DFT results

Compound, Symmetry, System, Method, Average volume per atom [Å³ per atom], expt.
MnTiF6 (manganese(II) hexafluorotitanate), P-1, -, DFT-PBEsol, 14.5, -
AlB4Mg, P6/mmm, superlattice period 2 + 2, DFT-r2SCAN, 8.9, -
SiGe7, P-4m2, -3% uniaxial strain along [110], DFT-r2SCAN, 22.1, -
Ba2AuSi, R3m, -, optB86b-vdW, 37.5, -
InPS3, Immm, -, DFT-PBEsol, 22.6, -
AlTaTiW, Pmmm, -, DFT-r2SCAN, 16.3, -
InMg3N3, P4/mmm, -, DFT (LDA), 12.3, -
Mg2Y, P6/mmm, -, vdW-DF-cx, 25.8, Mg2Y (P63/mmc): volume 25.65 Å³/atom (diffraction)
ordered BaMg1.5Zn0.5, R-3m, -, SevenNet-0 (machine-learned potential), 31.9, -
3R graphite (carbon), -, pressurized to 1 GPa, r²SCAN+rVV10, 8.5, C (R-3m) at ambient pressure: volume 8.74 Å³/atom (diffraction)
NiNbAl2, P4/mmm, -, PET-OMat-S (machine-learned potential), 14.6, -
AuCu4Pd, F-43m, -, TM, 12.8, -
ordered Al0.5Ga0.5AsO4, I-4m2, -, MACE-MPA-0 (machine-learned potential), 10.6, -
Fe3Mn2, Fmmm, pressurized to 6 GPa, MEAM (force field), 11.6, -
NTi3, R-3c, -, HISS, 13.4, -
ordered Ba3Mg0.5Zn0.5Se4, R32, -, DFT (LDA), 30.9, -
TaW3, P4/mmm, -, PET-MAD-S 1.6 (machine-learned potential), 16.4, -
TaMo7, Im-3m, -, DFT-PBEsol, 15.6, -
HfNbMo2N4, P3m1, -, DFT-r2SCAN, 10.6, -
ordered ZnSe0.5Te0.5, P-4m2, +1.5% [001] uniaxial strain, DFT (LDA), 24.1, -
InAl2GaO6, Cm, -, SevenNet-0 (machine-learned potential), 11.2, -
N2Zr3, R-3m, +2.4% [1-100] uniaxial strain, DFT-PBEsol, 14.4, -
scheelite-type CaMoO4, I41/a, +2% biaxial strain in the (001) plane, SCAN, 13.2, unstrained CaMoO4 (I41/a): volume 12.98 Å³/atom (diffraction)
HfLi3NaS4, P-43m, -, AM05, 24.6, -
Sr2AlTaO6 (strontium aluminum tantalate), P4/mmm, -, MACE-MPA-0 (machine-learned potential), 12.4, -
BiLuO4, C2/c, -, DFT-HSE06, 12.7, -
SrWO4 (strontium tungstate), P2/c, -, DFT-PBEsol, 13.7, -
NaCO3, R-3c, -, SevenNet-0 (machine-learned potential), 13.6, -
Sc6Sn2N, Fm-3m, -, PET-OMAD-S (machine-learned potential), 19.4, -
WO3 (tungsten(VI) oxide), P-421m, +0.75% equibiaxial strain in (001), B3LYP, 14.3, unstrained WO3 (P21/c): volume 13.24 Å³/atom (diffraction)
Ag3CuIn2, Pm, -, HISS, 18.2, -
OSe5Ti6, P-62m, -, MACE-MPA-0 (machine-learned potential), 16.2, -